Crystal & Space group & System & measured & Theory & Remark & Result \\
\hline
HfVO$_4$ & Cmmm & hafnium-site indium, 1 in 4 & - & PBEsol & - & substitutional energy 5.7 eV \\
ordered Mg$_{0.5}$Zn$_{0.5}$O & P$\bar{4}$m2 & neutral magnesium monovacancy, 32-atom cell & - & optB88-vdW & - & net magnetic moment of the simulation cell (spin only) 2 μB; largest atomic spin magnetic moment 0.318 μB \\
CoCu & P$\bar{6}$m2 & (11$\bar{2}$0) surface plane, 7.4 Å film & - & PBEsol & - & surface energy per unit area 2.3 J/m2 \\
CsCl-type SiRu & Pm-3m & neutral Si-on-Ru antisite, 32-atom cell, Si-rich & - & PET-OMAD-S (machine-learned potential) & - & formation energy 1.9 eV \\
AuZn & P63/mmc & (11-20) surface, 8.1 Å film & - & PBEsol+D3(BJ) & - & work function φ 4.4 eV \\
PtPdSi2 & P21/m & - & - & MACE-MPA-0 (machine-learned potential) & - & bulk modulus 164 GPa \\
nickel oxide & P4$_2$/mmc & - & NiO (Fm-3m): volume 9.11 Å³/atom (diffraction) & PBEsol & - & average volume per atom 10 Å^3/atom \\
Sc$_3$InGa$_2$N$_6$ & R3 & - & - & PBE & - & one-third of the trace of the high-frequency dielectric tensor 6.777; isotropically averaged refractive index n(λ → ∞) 2.603 \\
stannite Cu2CdSnS4 & I-42m & - & - & r2SCANh & - & calculated HOMO-LUMO gap 0.910 eV \\
Hf$_2$CoPt$_3$Si$_4$ & Cm & - & - & PET-OMat-S (machine-learned potential) & - & average volume per atom 15 Å^3/atom \\
Co3Cu2 & Immm & (001) surface, 6.3 Å film & - & PBE & - & surface energy per unit area 1.7 J/m2 \\
SrRuBi$_2$ & C2/m & neutral bismuth monovacancy (8-fold site), 32-atom cell, from the pure elements & - & AM05 & doubtful & formation energy 1.1 eV \\
Ga$_6$SeS$_5$ & - & gallium-site cadmium (site 3 of 6) in a sheet, 1 in 18 & - & LDA & doubtful & net magnetic moment of the simulation cell (spin only) 0.500 μB; largest atomic spin magnetic moment 0.049 μB \\
titanium monosilicide & Cmmm & (100) surface plane, 5.4 Å film & - & PBE & doubtful: it includes the strain energy of another functional's geometry & surface energy per unit area 1.5 J/m2 \\
LiBa3N & P63/mmc & Al substituting for Li, 1 in 6 & - & PBEsol & - & substitutional energy 0.0 eV \\
Ta$_2$Mo & Fmmm & (001) surface plane, 6.8 Å film & - & SCAN & - & work function φ 4.7 eV \\
ordered Hf$_{0.5}$Ti$_{0.5}$S$_2$ & P3m1 & - & - & r2SCAN+D3(BJ) & - & unit cell dimension a 3.529 angstrom; lattice constant c 11.69 angstrom \\
Fe$_3$Co$_2$ & Fmmm & (010) surface plane, 7.9 Å film & - & PET-OMat-S (machine-learned potential) & - & surface energy per unit area 2.4 J/m2 \\
fluorite-type LuH2 & Fm-3m & C substituting for H, 1 in 16 & - & r2SCAN & - & DOS within ~0.4 eV of E$_F$ 0.130 states/eV per atom \\
Li$_2$InFeO$_4$ & F222 & - & - & PBE & - & unit cell dimension a 5.989 angstrom; unit cell dimension b 5.991 angstrom; lattice constant c 9.236 angstrom \\
ScGaN2 & P4/mmm & - & - & PBE & - & unit cell dimension a 3.116 angstrom; lattice constant c 4.441 angstrom; mass density 5.496 g/cc; average nearest-neighbor distance ⟨d$_{NN}$⟩ 2.203 angstrom; average distance between Ga and its 6 nearest neighbours 2.209 angstrom \\
wurtzite gallium phosphide & - & - & GaP (F-43m): formation enthalpy -103 kJ/mol (from red phosphorus, at 298 K, by solution calorimetry in liquid tin) & PBEsol & doubtful: it includes the strain energy of another functional's geometry & formation enthalpy -0.4 eV atom⁻¹ \\
Al$_6$P$_3$SbAs$_2$ & Pm & - & - & r2SCAN & - & average volume per atom 23 Å^3/atom \\
W2NiCuAl4 & P4/mmm & - & - & AM05 & - & DOS within ~0.4 eV of E$_F$ 0.762 states/eV per atom \\